* Ba3ZnP2S in P4/mmm, at 1 GPa: PBE+D3(BJ) volume 31.8 Å³ per atom
* cubic NaNdZr₂O₆ in Fm3̄m, pressurized to 20 GPa: WC density of states within about 0.2 eV of the Fermi energy 0.795 states/eV per atom, DOS spin polarization near EF 97.58 %, maximum atom-resolved spin moment 3.073 μ_B
* orthorhombic Te₂MoO₉ in Cmmm: DFT-LDA (remark: doubtful: the gap is so narrow that the bands may be inverted) harmonic mean of the directional hole effective masses 1.586 m0
* orthorhombic YScSb₄ in Amm2: PET-OMat-S (machine-learned potential) volume 26.0 Å³ per atom
* tetragonal Li₂MnSnS₄ in I4̄2m: MACE-MPA-0 (machine-learned potential) volume 22.1 Å³ per atom
* Mg6S4TeSe in P3, -3.6% biaxial strain in the (0001) plane, other dimensions held: PET-OMat-S (machine-learned potential) strain-induced change in total energy 24.88 meV per atom, average in-plane stress (σxx + σyy)/2 (tensile > 0) -4.691 GPa
* hexagonal MoVS₄ in P6̄m2, pressurized to 2 GPa: vdW-DF-cx density of states within about 0.2 eV of the Fermi energy 0.358 states/eV per atom, DOS spin polarization near EF -33.99 %, maximum atom-resolved spin moment 0.690 μ_B
* rhombohedral Zr₄VC₅ in R3̄m: DFT (PBEsol) volume 11.9 Å³ per atom
* L10 CoPt in P4/mmm, spins antiparallel between neighbouring (001) planes: rSCAN calculated energy band gap 0.00 eV [experiment: CoPt (phase not stated): band gap 0 eV (metallic, no gap)]
* hexagonal ordered W₀.₅Mo₀.₅Te₂ in P6̄m2, [11̄00]–[0001] shear strain: +1.2%: rev-vdW-DF2 (remark: doubtful) me* 0.46 m0
* ZrSi5N8 in Pm: GFN1-xTB (tight binding) harmonic mean of the directional hole effective masses 2.100 m0, G_VRH 52.44 GPa, Young's modulus E in the Hill approximation 141.2 GPa, polycrystalline Poisson's ratio ν (Hill average) 0.346, polycrystalline longitudinal sound velocity 8.108 km/s
* alpha-Si₃N₄ in P31c, uniaxial strain ∥ [112̄0]: -0.8%: HSE06@PBE calculated energy band gap 6.13 eV [experiment: unstrained Si3N4 (P31c): optical gap 5.6 eV (powder, diffuse reflectance edge)]
* tetragonal Sr₂SbF in P4/mmm: SevenNet-l3i5 (machine-learned potential) E_f -2.08 eV atom⁻¹
* NiAs-type TiSb: DFT-LDA density of states within about 0.2 eV of the Fermi energy 0.918 states/eV per atom, average vF 2.465 10⁵ m/s
* monoclinic TiMo₂SnSe₈ in C2/m: optB86b-vdW density of states within about 0.4 eV of the Fermi energy 0.497 states/eV per atom
* hexagonal LaN in P6₃mc, lattice parameters set to AcN values: LDA+SOC calculated energy band gap 1.07 eV